{"compound": "intermetallic MnFePt₃Ni₃", "space_group": "P-4m2", "method": "PBEsol", "ΔE_f [eV/atom]": -0.19}
{"compound": "intermetallic NiPt", "space_group": "R-3m", "experiment": "NiPt (P4/mmm): formation enthalpy = -19 kJ/mol (298 K, calorimetry)", "method": "PET-OMat-S (machine-learned potential)", "ΔE_f [eV/atom]": -0.07}
{"compound": "intermetallic FeCo₃", "space_group": "C2/m", "method": "MEAM (force field)", "remark": "without LO-TO splitting", "top zone-centre optical mode [cm-1]": 316}
{"compound": "TiHfS₄ (titanium hafnium sulfide)", "space_group": "Cmmm", "method": "PBEsol", "cell volume per atom [Å³/atom]": 20.5}
{"compound": "ThCr2Si2-type BaFe₂As₂", "method": "PBE", "density of states N(E) averaged over approximately E_F ± 0.2 eV [states/eV per atom]": 0.624}
{"compound": "intermetallic W₃Mo", "space_group": "C2/m", "system": "ordered Immm structure", "method": "SCAN", "theoretical energy band gap [eV]": 0.00}
{"compound": "WC-type MoN", "space_group": "P-6m2", "system": "+1.5% biaxial strain in the (0001) plane", "method": "PBEsol", "strain perpendicular to the (0001) plane [%]": -0.948}
{"compound": "intermetallic AuAg₂CuIn", "space_group": "R3m", "system": "at 6 gigapascals", "method": "revTPSS", "theoretical energy band gap [eV]": 0.00}
{"compound": "MgSiN₂", "space_group": "P3m1", "system": "at 12 gigapascals", "experiment": "MgSiN2 (Pna21) at ambient pressure: density = 3.12 g/cm³ (X-ray density, X-ray powder diffraction)", "method": "PBEsol", "cell parameter a [Å]": 3.019, "unit cell dimension c [Å]": 5.158, "density ρ [g/cm^3]": 3.279, "average nearest-neighbor distance [Å]": 1.757}
{"compound": "Bi₂Te₂Se", "system": "two-dimensional crystal, +1.6% equibiaxial in-plane strain", "method": "PBEsol+D3(BJ)", "hole effective mass m_h* harmonically averaged over directions [m0]": 0.570}
{"compound": "ScGaN₂ (scandium gallium nitride)", "space_group": "R-3m", "system": "uniaxial strain ∥ [0001]: +0.75%", "method": "PBE", "hole effective mass m_h* harmonically averaged over directions [m0]": 0.643, "elastic strain energy [meV per atom]": 0.659, "uniaxial stress (tension positive) [GPa]": 2.810}
{"compound": "SiO₂", "space_group": "I-4", "experiment": "SiO2 (P3221): volume = 13.03 Å³/atom (diffraction)", "method": "PBE", "cell volume per atom [Å³/atom]": 16.6}
{"compound": "Ba2Cr2MnO8", "space_group": "C2/m", "method": "r²SCAN", "largest on-site spin moment [μ_B]": 2.940}
{"compound": "Nb₂AsP", "space_group": "Imm2", "system": "(100)-plane biaxial strain: +2%", "method": "PBE+SOC", "density of states N(E) averaged over approximately E_F ± 0.2 eV [states/eV per atom]": 0.188}
{"compound": "trigonal Mg₃Sb₂", "system": "(10-10)-plane biaxial strain: -3%", "method": "SevenNet-0+D3(BJ) (machine-learned potential)", "elastic strain energy [meV per atom]": 8.596, "mean in-plane stress (negative in compression) [GPa]": -1.857}
{"compound": "Cu₃AgBr₄ (copper silver bromide)", "space_group": "P-43m", "system": "(001)-plane biaxial strain: +2%", "method": "CHGNet 0.3.0+D3(BJ) (machine-learned potential)", "cell volume per atom [Å³/atom]": 23.7}
{"compound": "3R-MoSe₂", "space_group": "R3m", "experiment": "MoSe2 (R3m): optical gap = 1.54 eV (nanostructure, 1 layer, photoluminescence)", "method": "GLLB-SC", "theoretical energy band gap [eV]": 1.34}
{"compound": "SrCaVO₄ (strontium calcium vanadium oxide)", "space_group": "I4mm", "system": "[001]–[110] shear strain: +4.5%", "method": "PBE", "density of states N(E) averaged over approximately E_F ± 0.2 eV [states/eV per atom]": 0.318, "degree of spin polarisation around E_F [%]": 82.89, "largest on-site spin moment [μ_B]": 0.620, "elastic strain energy [meV per atom]": 5.577, "shear component of the stress tensor [GPa]": 3.139}
{"compound": "intermetallic Cd₃In", "space_group": "Immm", "system": "uniaxial strain ∥ [100]: -0.8%", "method": "r²SCAN", "density of states N(E) averaged over approximately E_F ± 0.2 eV [states/eV per atom]": 0.289, "Fermi-surface average of v_F [10⁵ m/s]": 13.20}
{"compound": "Ag₂ClF", "space_group": "P4/mmm", "method": "PBEsol", "single-crystal elastic constant C11 [GPa]": 67.14, "single-crystal elastic constant C12 [GPa]": 62.74, "single-crystal elastic constant C13 [GPa]": 49.21, "single-crystal elastic constant C33 [GPa]": 119.3, "single-crystal elastic constant C44 [GPa]": -0.35}
{"compound": "LiAuCl₂ (lithium gold chloride)", "space_group": "R-3m", "system": "at 9 gigapascals", "method": "r²SCAN+D4", "theoretical energy band gap [eV]": 1.30}
{"compound": "Cs₂InCoF₆ (cesium indium cobalt fluoride)", "space_group": "Fm-3m", "method": "PBEsol", "remark": "doubtful", "density ρ [g/cm^3]": 5.515, "cell parameter a [Å]": 8.736}
{"compound": "SnPbSTe", "space_group": "Pmn2₁", "system": "at the lattice parameters of SnCdSTe", "method": "rev-vdW-DF2", "theoretical smallest valence-to-conduction band gap at the same k-point [eV]": 0.658}
{"compound": "WMoO₆ (tungsten molybdenum oxide)", "space_group": "Cmcm", "system": "Cmcm atomic arrangement with 100% mixed pairs", "method": "SCAN", "remark": "doubtful: it includes the strain energy of another functional's geometry", "E − E(Pmm2 ordering) [meV per atom]": 1.644}